Simulation summary

Compound; Space group; Case; Method; Remark; Result; measured
In5P4Sb; R3m; -3% biaxial strain in the (0001) plane, other dimensions held; DFT-PBEsol; -; "mean distance to the nearest neighbour 2.529 Å; shortest distance from P to its first shell of neighbours 2.492 Å; longest distance from P to its first shell of neighbours 2.520 Å"; -
ScCu3In2O6; C2/m; -; PBEsol+U; -; electron effective mass 0.48 m_e; -
MnGeO3 ilmenite; -; (0001)-plane biaxial strain: +2.4%; PBE+U; -; magnetic moment 0.0 μB/atom; -
Nb3WO8; C2/m; uniaxially strained by +1.5% along [010]; DFT-PBE; -; "energy relative to the unstrained cell 2.550 meV/atom; uniaxial stress, positive in tension 3.794 GPa"; -
pyrophanite (TiMnO3); R-3; -; DFT-PBEsol; not the ground state; "density 4.747 g/cm³; mean distance to the nearest neighbour 1.925 Å; lattice constant a 5.107 Å; lattice constant c 14.01 Å; mean distance from the Mn site to its 6 nearest neighbours 2.142 Å"; density 4.54 g/cm³ (298 K), a = 5.155, c = 14.18 Å (pyrophanite, ilmenite type, 298 K, X-ray diffraction)
TaNbC2; P-6m2; -; DFT-PBE; -; density of states within about 0.4 eV of the Fermi level 0.438 states/eV per atom; -
Sc2YAlAs4; Pmmm; under an applied pressure of 5 GPa; CHGNet 0.3.0 (machine-learned potential); -; volume 20 Å³/atom; -
SnTiS4; P3m1; -; r²SCAN+D3(BJ); -; "density 3.837 g/cm³; mean distance to the nearest neighbour 2.494 Å; lattice constant a 3.544 Å; lattice constant c 11.73 Å; mean distance from the Ti site to its 6 nearest neighbours 2.450 Å"; -
CrTi6C4Al; P-6m2; (0001)-plane biaxial strain: +0.5%; DFT-PBE; -; strain normal to the (0001) plane -0.234 %; -
TaMoN2; P-3m1; -; DFT-PBE; -; "density of states within about 0.2 eV of the Fermi level 0.403 states/eV per atom; mean Fermi velocity 5.996 10⁵ m/s"; -
BaSrHf2O6; P4/mmm; +1.5% (001) biaxial strain, out-of-plane dimension fixed; HSE06@PBE; -; computed band gap 5.4 eV; -
SbInSe2Te; R3m; -; DFT (r2SCAN); doubtful: the gap is so narrow that the bands may be inverted; hole mass (harmonic mean over directions) 0.273 m_e; -
TiTaMoSi6; P2; -; DFT-PBEsol; -; volume 14 Å³/atom; -
HgZnSe2; P-3m1; -; r²SCAN+D3(BJ); -; formation energy -0.4 eV/atom; -
CSi3; P-4m2; [100], [001] shear strain component = +1.5%; DFT-PBEsol; -; "density of states within about 0.2 eV of the Fermi level 0.148 states/eV per atom; energy relative to the unstrained cell 1.111 meV/atom; shear stress 1.626 GPa"; -
PbCdSeTe; R3m; under an applied pressure of 2 GPa; DFT-PBE; without LO-TO splitting; highest zone-center phonon 132 cm-1; -
TiMo3N4; P-6m2; +1.5% biaxial strain in the (0001) plane; DFT (r2SCAN); -; density of states within about 0.2 eV of the Fermi level 0.465 states/eV per atom; -
AsSbSe3; R3m; -; DFT (LDA); without LO-TO splitting; highest zone-center phonon 227 cm-1; -
NbMo3; Cmmm; uniaxially strained by +1% along [010]; PET-OMat-S (machine-learned potential); -; "energy relative to the unstrained cell 1.122 meV/atom; uniaxial stress, positive in tension 2.193 GPa"; -
Ni2Cu3Al3; P-6m2; -; DFT-PBE; -; volume 13 Å³/atom; -
Mo2W3N5; P-6m2; -; PET-OMat-S (machine-learned potential); -; formation energy -0.3 eV/atom; -
InS; -; sheet, -2.4% uniaxial strain along a shortest lattice vector; DFT (r2SCAN); -; electron affinity 4.2 eV; -
InAuO; Cmme; -; DFT-PBE; doubtful; formation energy -0.3 eV/atom; -
B5AlP4As2; Cm; -; HSE06@PBE; -; computed smallest direct gap 2.194 eV; -
hcp Co; -; input structure in space group P-3m1; DFT-PBE; -; volume 11 Å³/atom; volume 11.08 Å³/atom (diffraction)
W2Mo2S7Se; Pm; -; MACE-MPA-0+D3(BJ) (machine-learned potential); -; bulk modulus 66 GPa; -
2H-AgCoO2; P63/mmc; +1.5% biaxial strain in the (0001) plane; DFT-PBEsol; without LO-TO splitting; highest zone-center phonon 643 cm-1; -
Mo4Te3S5; Cm; (100)-plane biaxial strain: -0.5%; PBE+D3(BJ); -; computed smallest direct gap 0.905 eV; -
In2SeS; P-6m2; -; DFT (LDA); -; volume 27 Å³/atom; -
Li4Au2GaPb; R3m; -; MACE-MPA-0 (machine-learned potential); -; "shear modulus (Hill average) 20.54 GPa; Young's modulus (Hill average) 54.02 GPa; elastic constant C11 96.50 GPa; elastic constant C12 32.36 GPa; elastic constant C13 27.13 GPa; elastic constant C33 75.10 GPa"; -
Ta2AgCu3; P3m1; -; optB86b-vdW; -; formation energy 0.2 eV/atom; -
Ga2BC2; I4/mmm; -; DFT-PBEsol; -; "lattice constant a 3.264 Å; lattice constant c 10.13 Å; density 5.361 g/cm³; mean distance to the nearest neighbour 1.691 Å"; -